Benchmark for stibioclaudetite (SbAsO3) (P21/c)

Volume. Calculations give 16.18 Å³/atom with rev-vdW-DF2, 15.5 Å³/atom with HSE06+D3, 16.46 Å³/atom with MACE-MPA-0+D3(BJ) (machine-learned potential), 15.86 Å³/atom with r²SCAN+rVV10, 15.9 Å³/atom with PBE+D3(BJ) and 16.1 Å³/atom with r²SCAN+D4. Measurements give 16.33 Å³/atom (diffraction) and 16.22 Å³/atom (diffraction).